First-principles data

crystal  space group  system  method  remark  result  observed
orthorhombic ReCoP  Pnma, No. 62  applied [010]–[100] shear of +2.25%  DFT-PBE  -  density of electronic states g(E) within roughly 0.4 eV on either side of the Fermi level 0.810 states/eV per atom; energy relative to the unstrained structure 1.745 meV/atom; shear component of the stress tensor 2.156 GPa  -
Li2TaNbO6  R3  +3.6% biaxial strain in the (0001) plane, other dimensions held  DFT-PBE  -  energy relative to the unstrained structure 18.09 meV/atom; average in-plane stress (tensile positive) 6.915 GPa  -
tetragonal Ru2Ge3  P-4c2, No. 116  +1.5% (001) biaxial strain  DFT (r2SCAN)  -  a-axis length 5.825 Å; unit-cell parameter c 9.158 Å; ρ 8.977 g/cm3; average nearest-neighbor distance 2.427 Å; minimum first-shell coordination distance d_min of Ru 2.402 Å; maximum first-shell Ru–neighbour separation r_max 2.701 Å  unstrained Ru2Ge3 (P-4c2): a = 5.67, c = 9.184 Å (diffraction); unstrained Ru2Ge3 (orthorhombic, Pbcn): density 9.23 g/cm³
monoclinic ordered In0.25Ga0.75Se  Cm, No. 8  +2.25% [100] uniaxial strain  PBE+D3(BJ)  -  a-axis length 16.63 Å; b 3.829 Å; unit-cell parameter c 6.646 Å; ρ 5.077 g/cm3; average nearest-neighbor distance 2.499 Å; minimum first-shell coordination distance d_min of In 2.594 Å  -
hexagonal LaPt5  P6/mmm, No. 191  -3% (0001) biaxial strain  PW91  -  calculated E_g 0.0 eV  unstrained LaPt5 (CaCu5 type, P6/mmm): band gap 0 eV (a metal, no gap)
cubic MgGa3  Pm-3m, No. 221  -  BLYP  -  compression modulus 33 GPa  -
rhombohedral ordered Ga0.5Al1.5O3  R3, No. 146  -  HSE06@PBE  -  calculated E_g 6.3 eV  Ga0.5Al1.5O3 (alloy, R-3c): band gap 7.88 eV (film, XPS energy-loss onset)
thiospinel copper thiochromite  -  starting from the Fd-3m phase  DFT-PBEsol  doubtful: it includes the strain energy of another functional's geometry  total-energy difference E − E_I41/amd 0.02 meV/atom  -
rock-salt NaBr  Fm-3m  at 6 GPa  DFT-PBE  -  a-axis length 5.660 Å; ρ 3.770 g/cm3; average nearest-neighbor distance 2.830 Å; minimum first-shell coordination distance d_min of Br 2.830 Å; maximum first-shell Br–neighbour separation r_max 2.830 Å; (V − V_0)/V_0 -17.80 %  NaBr (B1, Fm-3m) at ambient pressure: density 3.202 g/cm³; NaBr (Fm-3m) at ambient pressure: a = 5.97 Å (298 K)
hexagonal ordered Pd2Ge0.5Si0.5  P-6m2, No. 187  -  DFT (r2SCAN)  doubtful: it includes the strain energy of another functional's geometry  formation energy -0.4 eV per atom  -
trigonal ordered Mg0.5Cd0.25Zn0.25O  P3m1, No. 156  +3.6% (11-20) biaxial strain  PET-OMat-S (machine-learned potential)  -  V/N 14 Å³ per atom  -
orthorhombic AgCd2CCl  Pmm2, No. 25  Pmm2 ordered phase  DFT (r2SCAN)  -  E − E(P4mm ordering) 1.628 meV/atom  -
tetragonal YPdInO4  I4mm, No. 107  with the lattice vectors of LaPdInO4  DFT-PBE  doubtful: the gap is so narrow that the bands may be crossed or inverted  calculated lowest direct band-gap energy E_dir 0.750 eV  -
monoclinic WSSe  Cm, No. 8  -0.8% (100) biaxial strain  GFN1-xTB (tight binding)  -  V/N 18 Å³ per atom  -
orthorhombic germanium monosulfide  Cmcm, No. 63  -  rVV10  -  formation energy -0.4 eV per atom  GeS (orthorhombic, Pnma): formation enthalpy -69 kJ/mol
trigonal ZrSnS4  P-3m1, No. 164  -  PBE+D3(BJ)  -  low-frequency dielectric constant 25  -
Pb2SSe  R-3m  -  PET-OMat-S (machine-learned potential)  -  V/N 29 Å³ per atom  -
monoclinic Ni4SiPd3  Pm, No. 6  -  DFT-PBE  doubtful: it includes the strain energy of another functional's geometry  formation energy -0.1 eV per atom  -
rhombohedral PbGePAs  R3m, No. 160  -  rev-vdW-DF2  -  ρ 6.519 g/cm3; average nearest-neighbor distance 2.515 Å; a-axis length 3.516 Å; unit-cell parameter c 27.54 Å; average Ge-site bond length (4 nearest neighbors) 2.363 Å  -
monoclinic Mo6C5  C2/m, No. 12  +3% [100] uniaxial strain  DFT-PBEsol  -  V/N 11 Å³ per atom  -
HfSnS2Se2  -  two-dimensional crystal, uniaxial strain of +3% in the sheet plane, transverse to the shortest primitive vector, no Poisson relaxation  DFT-PBEsol  -  energy relative to the unstrained structure 6.260 meV/atom; uniaxial stress (tension positive) 1.555 N/m  -
tetragonal ordered Zr0.25Ti0.75O2  P-4m2, No. 115  -2.4% (110) biaxial strain  DFT (r2SCAN)  doubtful  harmonic mean of the directional hole effective masses 1.946 m0  -
rhombohedral MgNi3O4  R-3m, No. 166  under 6 GPa  PW91  -  calculated E_g 1.0 eV  -
rhombohedral ordered Sn0.25Si0.75  R3m, No. 160  +1.5% [0001] uniaxial strain  SCAN  -  energy relative to the unstrained structure 2.529 meV/atom; uniaxial stress (tension positive) 2.339 GPa  -
hexagonal Cu2NiSe3  P-6m2, No. 187  -  MACE-MPA-0 (machine-learned potential)  without LO-TO splitting  highest optical phonon frequency at Γ 252 cm⁻¹  -
CoCr2O4  F-43m  -2.25% biaxial strain in the (111) plane, other dimensions held  DFT (r2SCAN)  -  maximum atom-resolved spin moment 2.877 μB; energy relative to the unstrained structure 17.07 meV/atom; average in-plane stress (tensile positive) -11.82 GPa  -
monoclinic ZrW2Mo  P2/m, No. 10  under 10 GPa  DFT-PBE  -  V/N 16 Å³ per atom  -
WNiSi  Amm2  -  SevenNet-l3i5 (machine-learned potential)  -  V/N 13 Å³ per atom  -
hexagonal ThPtPb  P-62m, No. 189  -  DFT (r2SCAN)  -  V/N 25 Å³ per atom  -
rutile hafnium oxide  -  relaxed from the rutile structure  DFT-PBEsol  -  V/N 12 Å³ per atom  HfO2 (P21/c): volume 11.53 Å³/atom (diffraction)
ScB2N3  Fmm2  -  DFT (r2SCAN)  -  calculated lowest direct band-gap energy E_dir 2.608 eV  -
rhombohedral ordered Sn0.2Si0.8C  R3m, No. 160  applied [1-100]–[0001] shear of +4.5%  DFT-PBE  -  average nearest-neighbor distance 1.910 Å; minimum first-shell coordination distance d_min of Sn 2.054 Å; maximum first-shell Sn–neighbour separation r_max 2.218 Å  -